DFT results

BiSc3Te6 (space group Pm, monoclinic) | a learned potential, on a structure that the potential relaxed and DFT didn't | volume of the MLFF-optimized structure without DFT optimization 30.78 Å³/atom | MLIP formation energy (MLIP-relaxed structure, no DFT relaxation) -1.087 eV/atom | ML-potential decomposition energy (negative if stable, structure relaxed by the potential and not by DFT) 19 meV per atom
Hg3IrO6 (space group Ia-3, cubic) | a learned potential, on a structure that the potential relaxed and DFT didn't | volume of the MLFF-optimized structure without DFT optimization 14.61 Å³/atom | MLIP formation energy (MLIP-relaxed structure, no DFT relaxation) -0.422 eV/atom | ML-potential decomposition energy (negative if stable, structure relaxed by the potential and not by DFT) 127 meV per atom
KLi3Hg2O4 (space group Amm2, orthorhombic) | a learned potential, on a structure that the potential relaxed and DFT didn't | volume of the MLFF-optimized structure without DFT optimization 16.06 Å³/atom | MLIP formation energy (MLIP-relaxed structure, no DFT relaxation) -1.413 eV/atom | ML-potential decomposition energy (negative if stable, structure relaxed by the potential and not by DFT) 53 meV per atom
AlB3C3 (space group Pnma, orthorhombic) | a learned potential, on a structure that the potential relaxed and DFT didn't | volume of the MLFF-optimized structure without DFT optimization 9.71 Å³/atom | MLIP formation energy (MLIP-relaxed structure, no DFT relaxation) -0.031 eV/atom | ML-potential decomposition energy (negative if stable, structure relaxed by the potential and not by DFT) 118 meV per atom
Hf2Mn3P (space group P63/mmc, hexagonal) | a learned potential, on a structure that the potential relaxed and DFT didn't | volume of the MLFF-optimized structure without DFT optimization 14.20 Å³/atom | MLIP formation energy (MLIP-relaxed structure, no DFT relaxation) -0.520 eV/atom | ML-potential decomposition energy (negative if stable, structure relaxed by the potential and not by DFT) 122 meV per atom
CaC2 (space group Cmcm) | a learned potential, on a structure that the potential relaxed and DFT didn't | volume of the MLFF-optimized structure without DFT optimization 16.42 Å³/atom | MLIP formation energy (MLIP-relaxed structure, no DFT relaxation) -0.086 eV/atom | ML-potential decomposition energy (negative if stable, structure relaxed by the potential and not by DFT) 113 meV per atom; vs measured: CaC2 (I4/mmm): formation enthalpy = -59.8 kJ/mol (298 K); CaC2 (P-1): volume = 16.32 Å³/atom (diffraction)
Zn2Sc3S3 (space group I4/mmm, tetragonal) | a learned potential, on a structure that the potential relaxed and DFT didn't | volume of the MLFF-optimized structure without DFT optimization 17.44 Å³/atom | MLIP formation energy (MLIP-relaxed structure, no DFT relaxation) -1.422 eV/atom | ML-potential decomposition energy (negative if stable, structure relaxed by the potential and not by DFT) 162 meV per atom
Sc4Mn3Co3Al2 (space group P-6m2, hexagonal) | a learned potential, on a structure that the potential relaxed and DFT didn't | volume of the MLFF-optimized structure without DFT optimization 15.01 Å³/atom | MLIP formation energy (MLIP-relaxed structure, no DFT relaxation) -0.323 eV/atom | ML-potential decomposition energy (negative if stable, structure relaxed by the potential and not by DFT) 48 meV per atom
KNaTiReO6 (space group F-43m, cubic) | a learned potential, on a structure that the potential relaxed and DFT didn't | volume of the MLFF-optimized structure without DFT optimization 11.41 Å³/atom | MLIP formation energy (MLIP-relaxed structure, no DFT relaxation) -2.289 eV/atom | ML-potential decomposition energy (negative if stable, structure relaxed by the potential and not by DFT) 60 meV per atom
Ca2BO3F (space group Pnma, orthorhombic) | a learned potential, on a structure that the potential relaxed and DFT didn't | volume of the MLFF-optimized structure without DFT optimization 12.75 Å³/atom | MLIP formation energy (MLIP-relaxed structure, no DFT relaxation) -3.473 eV/atom | ML-potential decomposition energy (negative if stable, structure relaxed by the potential and not by DFT) -2 meV per atom
MnHf2N2 (space group P4/nmm, tetragonal) | a learned potential, on a structure that the potential relaxed and DFT didn't | volume of the MLFF-optimized structure without DFT optimization 11.99 Å³/atom | MLIP formation energy (MLIP-relaxed structure, no DFT relaxation) -1.455 eV/atom | ML-potential decomposition energy (negative if stable, structure relaxed by the potential and not by DFT) 70 meV per atom
Cr3PdP4 (space group Pm, monoclinic) | a learned potential, on a structure that the potential relaxed and DFT didn't | volume of the MLFF-optimized structure without DFT optimization 12.89 Å³/atom | MLIP formation energy (MLIP-relaxed structure, no DFT relaxation) -0.473 eV/atom | ML-potential decomposition energy (negative if stable, structure relaxed by the potential and not by DFT) 54 meV per atom
Hf3P2S3 (space group Pnma, orthorhombic) | a learned potential, on a structure that the potential relaxed and DFT didn't | volume of the MLFF-optimized structure without DFT optimization 18.02 Å³/atom | MLIP formation energy (MLIP-relaxed structure, no DFT relaxation) -1.398 eV/atom | ML-potential decomposition energy (negative if stable, structure relaxed by the potential and not by DFT) 187 meV per atom
VPdP (space group Pnma, orthorhombic) | a learned potential, on a structure that the potential relaxed and DFT didn't | volume of the MLFF-optimized structure without DFT optimization 13.51 Å³/atom | MLIP formation energy (MLIP-relaxed structure, no DFT relaxation) -0.610 eV/atom | ML-potential decomposition energy (negative if stable, structure relaxed by the potential and not by DFT) 110 meV per atom
Li6SbTeI (space group Imm2, orthorhombic) | a learned potential, on a structure that the potential relaxed and DFT didn't | volume of the MLFF-optimized structure without DFT optimization 23.67 Å³/atom | MLIP formation energy (MLIP-relaxed structure, no DFT relaxation) -1.001 eV/atom | ML-potential decomposition energy (negative if stable, structure relaxed by the potential and not by DFT) 48 meV per atom
CuGa3O5 (space group P-1) | a learned potential, on a structure that the potential relaxed and DFT didn't | volume of the MLFF-optimized structure without DFT optimization 10.68 Å³/atom | MLIP formation energy (MLIP-relaxed structure, no DFT relaxation) -1.951 eV/atom | ML-potential decomposition energy (negative if stable, structure relaxed by the potential and not by DFT) 51 meV per atom
Nb3Rh2As2 (space group C2/c, monoclinic) | a learned potential, on a structure that the potential relaxed and DFT didn't | volume of the MLFF-optimized structure without DFT optimization 15.97 Å³/atom | MLIP formation energy (MLIP-relaxed structure, no DFT relaxation) -0.417 eV/atom | ML-potential decomposition energy (negative if stable, structure relaxed by the potential and not by DFT) 274 meV per atom
CuO (space group P4/mbm, tetragonal) | a learned potential, on a structure that the potential relaxed and DFT didn't | volume of the MLFF-optimized structure without DFT optimization 10.06 Å³/atom | MLIP formation energy (MLIP-relaxed structure, no DFT relaxation) -0.706 eV/atom | ML-potential decomposition energy (negative if stable, structure relaxed by the potential and not by DFT) 57 meV per atom; vs measured: CuO (C2/c): volume = 9.85 Å³/atom (diffraction), formation enthalpy = -37.2 kcal/mol, or -0.807 eV/atom (298 K)
Mg3P2 (space group R-3c, rhombohedral) | a learned potential, on a structure that the potential relaxed and DFT didn't | volume of the MLFF-optimized structure without DFT optimization 20.49 Å³/atom | MLIP formation energy (MLIP-relaxed structure, no DFT relaxation) -0.749 eV/atom | ML-potential decomposition energy (negative if stable, structure relaxed by the potential and not by DFT) 67 meV per atom; vs measured: Mg3P2 (Ia-3): formation enthalpy = -0.9631 eV/atom (298 K, relative to white phosphorus); Mg3P2 (Pn-3m): volume = 20.75 Å³/atom (diffraction)
ScFeRuAl (space group F-43m, cubic) | a learned potential, on a structure that the potential relaxed and DFT didn't | volume of the MLFF-optimized structure without DFT optimization 14.50 Å³/atom | MLIP formation energy (MLIP-relaxed structure, no DFT relaxation) -0.354 eV/atom | ML-potential decomposition energy (negative if stable, structure relaxed by the potential and not by DFT) 147 meV per atom
Hf2SnB3 (space group P-3m1, trigonal) | a learned potential, on a structure that the potential relaxed and DFT didn't | volume of the MLFF-optimized structure without DFT optimization 12.90 Å³/atom | MLIP formation energy (MLIP-relaxed structure, no DFT relaxation) -0.831 eV/atom | ML-potential decomposition energy (negative if stable, structure relaxed by the potential and not by DFT) 74 meV per atom
Bi2ZrO5 (space group Pnma, orthorhombic) | a learned potential, on a structure that the potential relaxed and DFT didn't | volume of the MLFF-optimized structure without DFT optimization 15.90 Å³/atom | MLIP formation energy (MLIP-relaxed structure, no DFT relaxation) -2.017 eV/atom | ML-potential decomposition energy (negative if stable, structure relaxed by the potential and not by DFT) 150 meV per atom
SmScRu2Si2 (space group P-62m, hexagonal) | a learned potential, on a structure that the potential relaxed and DFT didn't | volume of the MLFF-optimized structure without DFT optimization 16.66 Å³/atom | MLIP formation energy (MLIP-relaxed structure, no DFT relaxation) -0.771 eV/atom | ML-potential decomposition energy (negative if stable, structure relaxed by the potential and not by DFT) 98 meV per atom
Ga2Se3 (space group C2/c, monoclinic) | a learned potential, on a structure that the potential relaxed and DFT didn't | volume of the MLFF-optimized structure without DFT optimization 24.87 Å³/atom | MLIP formation energy (MLIP-relaxed structure, no DFT relaxation) -0.688 eV/atom | ML-potential decomposition energy (negative if stable, structure relaxed by the potential and not by DFT) 60 meV per atom; vs measured: Ga2Se3 (Cc): volume = 24.56 Å³/atom (diffraction); Ga2Se3 (phase not stated): formation enthalpy = -406 kJ/mol (298 K, emf cell)
Pt2ZrSe4 (space group P2/m, monoclinic) | a learned potential, on a structure that the potential relaxed and DFT didn't | volume of the MLFF-optimized structure without DFT optimization 21.13 Å³/atom | MLIP formation energy (MLIP-relaxed structure, no DFT relaxation) -0.808 eV/atom | ML-potential decomposition energy (negative if stable, structure relaxed by the potential and not by DFT) 58 meV per atom
CrCoB4 (space group R-3m, rhombohedral) | a learned potential, on a structure that the potential relaxed and DFT didn't | volume of the MLFF-optimized structure without DFT optimization 7.56 Å³/atom | MLIP formation energy (MLIP-relaxed structure, no DFT relaxation) -0.173 eV/atom | ML-potential decomposition energy (negative if stable, structure relaxed by the potential and not by DFT) 141 meV per atom
ScTe2 (space group P1) | a learned potential, on a structure that the potential relaxed and DFT didn't | volume of the MLFF-optimized structure without DFT optimization 30.81 Å³/atom | MLIP formation energy (MLIP-relaxed structure, no DFT relaxation) -1.094 eV/atom | ML-potential decomposition energy (negative if stable, structure relaxed by the potential and not by DFT) 84 meV per atom
AuReN2 (space group P63/mmc, hexagonal) | a learned potential, on a structure that the potential relaxed and DFT didn't | volume of the MLFF-optimized structure without DFT optimization 11.53 Å³/atom | MLIP formation energy (MLIP-relaxed structure, no DFT relaxation) 0.166 eV/atom | ML-potential decomposition energy (negative if stable, structure relaxed by the potential and not by DFT) 190 meV per atom
CdSb2As2 (space group P21/c) | a learned potential, on a structure that the potential relaxed and DFT didn't | volume of the MLFF-optimized structure without DFT optimization 27.11 Å³/atom | MLIP formation energy (MLIP-relaxed structure, no DFT relaxation) -0.006 eV/atom | ML-potential decomposition energy (negative if stable, structure relaxed by the potential and not by DFT) 57 meV per atom
Ca3Ni4 (space group P-6m2, hexagonal) | a learned potential, on a structure that the potential relaxed and DFT didn't | volume of the MLFF-optimized structure without DFT optimization 20.53 Å³/atom | MLIP formation energy (MLIP-relaxed structure, no DFT relaxation) -0.039 eV/atom | ML-potential decomposition energy (negative if stable, structure relaxed by the potential and not by DFT) 85 meV per atom
Ta9Mn4C3 (space group P63/mmc, hexagonal) | a learned potential, on a structure that the potential relaxed and DFT didn't | volume of the MLFF-optimized structure without DFT optimization 14.18 Å³/atom | MLIP formation energy (MLIP-relaxed structure, no DFT relaxation) -0.377 eV/atom | ML-potential decomposition energy (negative if stable, structure relaxed by the potential and not by DFT) 104 meV per atom
MgH10SO8 (space group P1, triclinic) | a learned potential, on a structure that the potential relaxed and DFT didn't | volume of the MLFF-optimized structure without DFT optimization 8.68 Å³/atom | MLIP formation energy (MLIP-relaxed structure, no DFT relaxation) -1.373 eV/atom | ML-potential decomposition energy (negative if stable, structure relaxed by the potential and not by DFT) 42 meV per atom